According to r²SCAN+U, MnBaO₄ [P2₁2₁2₁] has an atomic volume of 15.2 A^3/atom. When MnBaO4 (Pnma) is measured, the volume is 15.10 Å³/atom (diffraction).

According to r²SCAN, Mg3PN [R-3c] has an atomic volume of 14.4 A^3/atom.

At the r²SCAN+rVV10 level, La₄SiTeSe₂ [P2/m] shows an atomic volume of 30.2 A^3/atom.

At the r²SCAN level, GaZnAu₂Mg [P3m1] shows an atomic volume of 18.2 A^3/atom.

At the r²SCAN level, AuNdO₃ [Pbcm] shows an atomic volume of 14.5 A^3/atom.

According to r²SCAN, PdVNb₂ [P4/mmm] has an atomic volume of 16.1 A^3/atom.

At the r²SCAN+rVV10 level, Pu₃ThK₄Se₈ [R-3m] shows an atomic volume of 30.4 A^3/atom.

According to r²SCAN, Ag₃Cu₅ [P4/mmm] has an atomic volume of 13.7 A^3/atom.

At the r²SCAN level, MnCu3Au12 [P4/mmm] shows an atomic volume of 16.4 A^3/atom.

At the r²SCAN+rVV10 level, C₃₂H₃₆Br₂N₄ [P-1] shows an atomic volume of 8.9 A^3/atom.

According to r²SCAN, CuPO₄ [I-4] has an atomic volume of 11.8 A^3/atom.

At the r²SCAN+rVV10 level, Ba₆OSe₃S₂ [C2/m] shows an atomic volume of 32.2 A^3/atom.

At the r²SCAN+U level, NpK₂Cs₃F₉ [P-3m1] shows an atomic volume of 23.1 A^3/atom.

According to r²SCAN, Al₃AgMg [P2₁/m] has an atomic volume of 18.0 A^3/atom.

According to r²SCAN, Sc3Hf2N4 [C2/m] has an atomic volume of 12.8 A^3/atom.

At the r²SCAN level, half-Heusler SnIrTa shows an atomic volume of 19.8 A^3/atom.

At the r²SCAN level, MnMg₇ [P-6m2] shows an atomic volume of 21.4 A^3/atom.

According to r²SCAN, RuNiSe₄ [P2₁/c] has an atomic volume of 18.0 A^3/atom.

At the r²SCAN+U level, TiTa₃P₆O₂₄ [P1] shows an atomic volume of 14.2 A^3/atom.

According to r²SCAN, Cu₂LaAs₂O₄Te₂ [C2/m] has an atomic volume of 19.4 A^3/atom.

At the r²SCAN+rVV10 level, C₁₇H₁₀Br₂F₂N₆ [P2₁/m] shows an atomic volume of 11.2 A^3/atom.

According to r²SCAN, NiIr2S4 [Fd-3m] has an atomic volume of 16.6 A^3/atom.

According to r²SCAN, Ni₁₆MgSr₂ [R3m] has an atomic volume of 13.1 A^3/atom.

At the r²SCAN level, Ga₃Ag₂Mg [Cmmm] shows an atomic volume of 17.7 A^3/atom.

According to r²SCAN+rVV10, Ho₃CeRb₃Se₈ [R-3m] has an atomic volume of 31.7 A^3/atom.

According to r²SCAN, Sc₅As₂ [C2/c] has an atomic volume of 21.4 A^3/atom.

At the r²SCAN level, PbCaNa₂F₈ [Pmmm] shows an atomic volume of 13.1 A^3/atom.

At the r²SCAN level, Ca2PdPt3Al4 [P-4m2] shows an atomic volume of 18.7 A^3/atom.

At the r²SCAN level, DyNiIn2 [Cmcm] shows an atomic volume of 20.4 A^3/atom.

At the r²SCAN+rVV10 level, Sn4Sb3Se [Cmmm] shows an atomic volume of 27.9 A^3/atom.

At the r²SCAN level, NiCu5Al6 [Cmmm] shows an atomic volume of 12.7 A^3/atom.

According to r²SCAN+rVV10, Hg3GeTe2F6 [P-3m1] has an atomic volume of 19.7 A^3/atom.